Calculated properties

Cd3HfSe2Br6 (P21/c) by PBEsol -> atomic volume 30 A^3/atom
CoCuAs (F-43m) by LDA -> atomic volume 13 A^3/atom
C<sub>18</sub>H<sub>14</sub>O<sub>2</sub>Se<sub>2</sub> (P-1) by r²SCAN+D3(BJ) -> atomic volume 11 A^3/atom
GdAgOSe (P4/nmm), +3% biaxial strain in the (001) plane by PET-OMat-S+D3(BJ) (machine-learned potential) -> atomic volume 19 A^3/atom
GaAlPAs (Pmm2) by SevenNet-0 (machine-learned potential) -> atomic volume 22 A^3/atom
CaAl<sub>2</sub>As<sub>2</sub> (P6<sub>3</sub>/mmc) by optB88-vdW -> atomic volume 24 A^3/atom
TaMoRuIr5 (Pmm2) by r2SCAN -> atomic volume 15 A^3/atom
Ti<sub>5</sub>Nb (Amm2) by SevenNet-0 (machine-learned potential) (remark: doubtful) -> atomic volume 17 A^3/atom
SnClF<sub>3</sub> (Cmcm), at 4 GPa by LDA -> atomic volume 15 A^3/atom
krypton (Kr) (Im-3m) by PET-MAD-S 1.6+D3(BJ) (machine-learned potential) -> atomic volume 48 A^3/atom
Ba<sub>2</sub>Pd<sub>4</sub>AuSb<sub>3</sub> (P-4m2) by r2SCAN -> atomic volume 24 A^3/atom
HfSc2PdCu2Zn3 (Amm2), -1.5% biaxial strain in the (001) plane by PBEsol -> atomic volume 16 A^3/atom
Zr<sub>2</sub>Ni<sub>12</sub>Si<sub>7</sub> (P-3), -3.6% biaxial strain in the (11-20) plane by PBEsol -> atomic volume 12 A^3/atom
CuNi4Al5 (P3m1), at 2 GPa by PBEsol -> atomic volume 12 A^3/atom
C<sub>6</sub>H<sub>6</sub>BIO<sub>2</sub> (P-1) by rVV10 -> atomic volume 12 A^3/atom; vs measured: volume 12.37 Å³/atom (193 K, diffraction)
indium (In) (Pa-3) by r2SCAN -> atomic volume 27 A^3/atom; vs measured: In (I4/mmm): volume 26.14 Å³/atom (diffraction)
SrIn2SnO6 (R-3), -0.5% biaxial strain in the (0001) plane by r2SCAN -> atomic volume 16 A^3/atom
Ga5NSb4 (Imm2) by PBEsol -> atomic volume 24 A^3/atom
Ag<sub>2</sub>Al<sub>2</sub>SeS<sub>3</sub> (C2) by HSE06 -> atomic volume 22 A^3/atom
Sn<sub>6</sub>Ge<sub>7</sub>Pb<sub>3</sub> (Pm), at 1 GPa by r2SCAN -> atomic volume 30 A^3/atom
CaRh2 (Fd-3m) by BLYP -> atomic volume 19 A^3/atom
trigonal Se (P3121), +4.5% uniaxial strain along [11-20] by vdW-DF2 -> atomic volume 32 A^3/atom; vs measured: unstrained Se (P3121): volume 27.26 Å³/atom (diffraction)
Cu2NiSn (R3m), at 5 GPa by r2SCAN -> atomic volume 13 A^3/atom; vs measured: Cu2NiSn (Fm-3m) at ambient pressure: volume 13.26 Å³/atom (diffraction)
ScAl<sub>3</sub>N<sub>4</sub> (Amm2), Amm2 order by PET-MAD-S 1.6 (machine-learned potential) -> atomic volume 11 A^3/atom
Mg<sub>3</sub>SnSi<sub>2</sub>O<sub>8</sub> (C2/m) by PBEsol -> atomic volume 12 A^3/atom
TiRhPtCu (Pmmm), at 3 GPa by r²SCAN+D3(BJ)-ATM -> atomic volume 14 A^3/atom
stannite Cu<sub>2</sub>ZnSiTe<sub>4</sub> by SevenNet-l3i5 (machine-learned potential) -> atomic volume 27 A^3/atom
CoPtPdNi<sub>5</sub> (P4/mmm) by LDA -> atomic volume 11 A^3/atom
HfZr<sub>2</sub>N<sub>2</sub> (Immm) by PET-OMAD-S (machine-learned potential) -> atomic volume 14 A^3/atom
NiCu<sub>2</sub> (C2/m), at 16 GPa by PBEsol -> atomic volume 10 A^3/atom
Fe3CoNi8 (Cmmm), +1.5% biaxial strain in the (001) plane by MEAM (force field) -> atomic volume 11 A^3/atom
NiGe (C2/m) by PBEsol -> atomic volume 13 A^3/atom; vs measured: NiGe (Pnma): volume 13.40 Å³/atom (diffraction)